Formula; Symmetry; System; Theory; Remark; Result; experiment
Ag2TaNbO6; #146; -; DFT (PBE); -; hole effective mass (harmonic mean over directions) 2.139 mₑ; -
Ba2ZrTiO6; #123; ε = +2% along [110], all other strain components zero; DFT (LDA); -; "strain-induced change in total energy 4.858 meV atom⁻¹; σ_uniaxial (tensile > 0) 6.156 GPa"; -
In5P2As2Sb; #44; -; DFT (LDA); -; cell volume per atom 28 Å^3/atom; -
B4 MgO; -; (11-20) biaxial strain, ε = +3%; DFT (PBE); without LO-TO splitting; highest Γ-point phonon frequency 504 cm⁻¹; unstrained MgO (rocksalt, Fm-3m): highest zone-centre phonon = 401 cm⁻¹ (powder, IR absorption)
TiSnPtSe6; #8; -; hybrid DFT (HSE06); doubtful: the step to a band edge, which was taken from another method's bands, may not hold here; calculated E_g (direct) 0.824 eV; -
AgS; #216; fixed AgSe cell; PET-OMat-S (machine-learned potential); without LO-TO splitting; highest Γ-point phonon frequency 136 cm⁻¹; -
AlIn3SbP3; #160; -; hybrid DFT (HSE06); -; calculated E_g (direct) 0.952 eV; -
GeSi3; P3m1; -; MACE-MPA-0 (machine-learned potential); without LO-TO splitting; highest Γ-point phonon frequency 399 cm⁻¹; Si0.75Ge0.25 (diamond-type random alloy, Fd-3m): highest zone-centre phonon = 502 cm⁻¹ (film, 300 K, Raman scattering)
W3Nb5; Cmm2; -; PET-OMat-S (machine-learned potential); -; K_0 207 GPa; -
AgGaO2; #65; -; SevenNet-l3i5 (machine-learned potential); without LO-TO splitting; highest Γ-point phonon frequency 612 cm⁻¹; AgGaO2 (3-layer polytype, R-3m): highest zone-centre phonon = 674 cm⁻¹ (powder, Raman)
SiO2; #152; at 5 GPa; PET-OMAD-S+D3(BJ) (machine-learned potential); -; H − H(P6222) -75.00 meV atom⁻¹; -
Ga4Al2N5As; P3m1; -; SevenNet-0 (machine-learned potential); -; softest optical mode frequency at q = 0 (negative if unstable) 45.44 cm⁻¹; -
hexagonal Co2Ge; P63/mmc; -; SCAN; -; density of states within about 0.2 eV of the Fermi energy 0.849 states/eV per atom; -
Sr4As2O; #139; -; DFT (PBE); -; formation energy -1.6 eV atom⁻¹; -
Rb3NiF6; #2; -; PBE+U; -; "a 6.306 angstrom; cell parameter along the b axis 6.325 angstrom; length of lattice vector c 6.459 angstrom"; -
Zr3TiC4; #221; -; LAK; -; density of states within about 0.2 eV of the Fermi energy 0.103 states/eV per atom; -